Calculated properties

Formula  Symmetry  System  Functional  Remark  Result  observed
nitratine (sodium nitrate)  -  [0001], [11-20] shear strain component = +1.5%  PBEsol  doubtful  hole mass (harmonic mean over directions) 6.805 m_e  -
Sn2GeC  I212121  -  PET-OMat-S (machine-learned potential)  -  lowest optical phonon at the zone centre (negative if imaginary) 55.27 cm⁻¹  -
In3AlN4  C2/m  -1% uniaxial strain along [001]  PET-OMAD-S (machine-learned potential)  -  energy relative to the unstrained cell 0.705 meV/atom; uniaxial stress, positive in tension -2.008 GPa  -
orthorhombic PbZrO3 (lead zirconate)  No. 38  (001) plane strained biaxially by -2.4%  PET-MAD-S 1.6 (machine-learned potential)  -  energy relative to the unstrained cell 14.94 meV/atom; mean in-plane stress, positive in tension -6.967 GPa  -
trigonal PtNi3PbSi  No. 156  -  TPSS  -  volume 14 Å³ per atom  -
VSi5C6  P-4m2  +2.25% uniaxial strain along [001]  PBEsol  -  volume 11 Å³ per atom  -
trigonal ordered GaTe0.5Se0.5  No. 164  -  PET-OMAD-S+D3(BJ) (machine-learned potential)  -  elastic constant C44 14.02 GPa; Poisson's ratio (Hill average) 0.254  -
Li2PbNb2O7  I4/mmm  -  PBEsol  -  mean electron effective mass 0.43 electron masses  -
cubic Sr2PbZrO6  No. 225  -  PBEsol  -  volume 15 Å³ per atom  -
Ge4SnSiN8  R3m  -0.5% biaxial strain in the (0001) plane  PBEsol  -  hole mass (harmonic mean over directions) 0.721 m_e; energy relative to the unstrained cell 1.006 meV/atom; mean in-plane stress, positive in tension -2.899 GPa  -
trigonal YSc2In3N6  No. 156  -  PET-OMAD-S (machine-learned potential)  -  formation energy -0.9 eV per atom  -
orthorhombic TiPN3  No. 38  -  r2SCAN  -  formation energy -1.0 eV per atom  -
monoclinic SnGeSiN4  No. 8  (001) plane strained biaxially by +1%  PBE+D3(BJ)  -  calculated band gap 1.2 eV  -
tetragonal WS3 (tungsten trisulfide)  No. 113  -  LDA  -  hole mass (harmonic mean over directions) 0.638 m_e  -
trigonal ordered Sc0.25In0.75N  No. 156  -  PBE0  -  calculated band gap 2.2 eV  -
Zr2NbCN2  Pm  -  PBE  -  density of states within about 0.4 eV of the Fermi level 0.509 states/eV per atom  -
tetragonal RuIrGeSi  No. 99  +1% biaxial strain parallel to (001), zero out-of-plane strain  r2SCAN  -  density of states within about 0.2 eV of the Fermi level 0.459 states/eV per atom; mean Fermi velocity 5.061 10⁵ m/s; energy relative to the unstrained cell 4.742 meV/atom; mean in-plane stress, positive in tension 5.191 GPa  -
Hf2NbTi3C6  C2/m  -2.4% biaxial strain in the (001) plane  r2SCAN  -  volume 11 Å³ per atom  -
NbWSSe3  P3m1  -  optB86b-vdW  doubtful: it includes the strain energy of another functional's geometry  formation energy -0.8 eV per atom  -
orthorhombic HfWN  No. 65  -  r2SCAN  -  density of states within about 0.2 eV of the Fermi level 0.628 states/eV per atom  -
monoclinic Sn4Ge3  No. 12  (010) plane strained biaxially by +2.4%  PBE  -  lattice constant a 13.78 Å; lattice constant b 4.188 Å; lattice constant c 6.898 Å; density 6.429 g/cm³; mean distance to the nearest neighbour 2.931 Å; shortest distance from Sn to its first shell of neighbours 2.962 Å  -
trigonal Ga2AlP3  No. 156  -  HSE06@PBE  -  calculated band gap 2.2 eV  -
tetragonal SrNi4Ga8  No. 139  -  PBE  -  lattice constant a 8.730 Å; lattice constant c 5.166 Å  -
rhombohedral ordered LiCl0.75Br0.25  No. 166  -  r²SCAN+rVV10  -  calculated smallest direct gap 5.803 eV  -
triclinic Ag4TeO5  No. 2  (010) plane strained biaxially by +1%  PBEsol  -  energy relative to the unstrained cell 0.489 meV/atom; mean in-plane stress, positive in tension 0.756 GPa  -
TiO2-II  Pbcn  +1.5% biaxial strain in the (100) plane, other dimensions held  GFN1-xTB (tight binding)  -  hole mass (harmonic mean over directions) 1.189 m_e; energy relative to the unstrained cell 4.589 meV/atom; mean in-plane stress, positive in tension 5.153 GPa  unstrained TiO2 (anatase, I41/amd): hole mass = 0.8 m_e
monoclinic Ir2CoNi5Si8  No. 6  -  optB88-vdW  -  density of states within about 0.4 eV of the Fermi level 0.322 states/eV per atom  -
monoclinic Mn3InGaO6  No. 8  -  PBE+U  -  net magnetic moment 0.0 μB per atom  -
LiGaS2  Pmmm  -  PBEsol  -  volume 22 Å³ per atom  LiGaS2 (Pna21): volume = 20.01 Å³/atom (diffraction)
tetragonal Ca2TiMoO6  No. 123  -  PBEsol  -  volume 12 Å³ per atom  -
rhombohedral Li2NbAsO6  No. 148  -  PBE  without LO-TO splitting  highest zone-center phonon frequency 820 cm⁻¹  -
monoclinic MoO2Br2 (molybdenum dibromide dioxide)  No. 9  [001], [010] shear strain component = +3%  r2SCAN  -  mean electron effective mass 0.98 electron masses  -